Compound & Space group & Case & Functional & Remark & Result & measured \\
\hline
triclinic Cd₄Zn₇CoMo₁₂O₄₈ & P1, no. 1 & - & r2SCAN+U & the magnetic order is undecided & largest local moment 2.59 Bohr magnetons; magnetisation μ0M 0.04 T; E(lowest non-FM order) − E(FM) 0.0 meV per magnetic atom & - \\
orthorhombic TiTa₂ON₄ & Pmma, no. 51 & - & r2SCANh & - & atomic volume 12.2 Å³ per atom & - \\
AlB2-type CrB₂ & P6/mmm, no. 191 & - & DFT (r2SCAN) & - & K0 227 GPa & bulk modulus = 230 GPa (powder, high-pressure X-ray diffraction) \\
ZrNbMn4 & R3m & (11-20) surface & r2SCAN+rVV10 & - & surface energy γ 2.23 J m⁻² & - \\
trigonal Hf₂PS₂ & P3̄m1, no. 164 & - & r2SCAN+rVV10 & - & formation energy from the elements -1.62 eV per atom & - \\
monoclinic YTa₃N₆ & P2₁/m, no. 11 & - & DFT (r2SCAN) & - & formation energy from the elements -1.44 eV per atom & - \\
orthorhombic LuTcN₃ & Pnma, no. 62 & (110) slab & DFT (r2SCAN) & - & vacuum work function 5.55 eV & - \\
orthorhombic CuThZrN₃ & Pnma, no. 62 & no spin & DFT (r2SCAN) & - & mass density 9.11 g/cm3; atomisation energy per atom 6.27 eV per atom & - \\
MgSc2O4 & Fd-3m & (310) surface & DFT (r2SCAN) & - & surface energy γ 1.60 J m⁻² & - \\
tetragonal Na₂CdOF₂ & P4/nmm, no. 129 & - & r2SCAN+rVV10 & - & atomic volume 12.3 Å³ per atom & - \\
monoclinic ScAlSiO₅ & P2₁/c, no. 14 & - & DFT (r2SCAN) & - & mass density 2.94 g/cm3; energy above the lowest-energy combination of other phases 38 meV atom⁻¹; atomisation energy per atom 6.67 eV per atom & - \\
trigonal ScSiO₃ & P3̄1m, no. 162 & - & DFT (r2SCAN) & - & mass density 3.10 g/cm3; energy above the lowest-energy combination of other phases 165 meV atom⁻¹; atomisation energy per atom 6.60 eV per atom & - \\
monoclinic CuMoF₅ & C2/c, no. 15 & - & hybrid DFT (HSE06) & - & atomic volume 14.2 Å³ per atom & - \\
HfTe2 & Fd-3m & - & r2SCAN+rVV10 & - & mass density 7.72 g/cm3; energy above the lowest-energy combination of other phases 21 meV atom⁻¹; atomisation energy per atom 4.86 eV per atom; N(EF) 0.05 per eV per atom & - \\
orthorhombic InNbF₈ & P2₁2₁2, no. 18 & - & r2SCAN+rVV10 & - & mass density 4.35 g/cm3; energy above the lowest-energy combination of other phases 4 meV atom⁻¹; atomisation energy per atom 4.80 eV per atom & - \\
SrO2 & Pa-3 & - & DFT (r2SCAN) & - & net magnetic moment μ 0.00 μB/atom & - \\
orthorhombic CoNb₄SiTe₄ & Ibam, no. 72 & - & optB88-vdW & - & mass density 6.90 g/cm3; energy above the lowest-energy combination of other phases 78 meV atom⁻¹; N(EF) 0.26 per eV per atom & - \\
orthorhombic Sr₃VSb₃ & Cmce, no. 64 & - & DFT (r2SCAN) & the magnetic order is undecided & largest local moment 2.24 Bohr magnetons; magnetisation μ0M 0.00 T; absolute DOS spin polarization at EF 0.00 %; E(lowest non-FM order) − E(FM) -1 meV per magnetic atom & - \\
Mn2SiO4 & Fddd & - & hybrid DFT (HSE06) & - & computed smallest direct gap 3.74 eV; mass density 4.25 g/cm3; energy above the lowest-energy combination of other phases 23 meV atom⁻¹ & Mn2SiO4 (tephroite, Pnma): density = 4.11 g/cm³ \\
trigonal Ta₂NbCo₉ & P3̄m1, no. 164 & - & DFT (r2SCAN) & - & net magnetic moment μ 0.45 μB/atom & - \\
trigonal FeHfNS₂ & P3m1, no. 156 & - & r2SCAN+rVV10 & - & formation energy from the elements -1.15 eV per atom & - \\
W2C & Pbcn & - & DFT (r2SCAN) & - & computed band gap 0.00 eV & band gap = 0 eV (orthorhombic, metallic, no gap) \\
cubic Fe₂VGa & Fm3̄m, no. 225 & double counting: fixed, bands: r2scan, kelvin: 600 & r2SCAN+DMFT at 600 K with a fixed double counting & - & spectral weight on magnetic ions normalised to the total at the poorer edge of the DMFT energy gap, assigned 0 if there is no gap or a broad band sets it 0.00 % & - \\
Cu2Ru2O5 & Pmmn & - & DFT (r2SCAN) & - & largest local moment 0.82 Bohr magnetons; magnetisation μ0M 0.00 T; E(lowest non-FM order) − E(FM) -63 meV per magnetic atom & - \\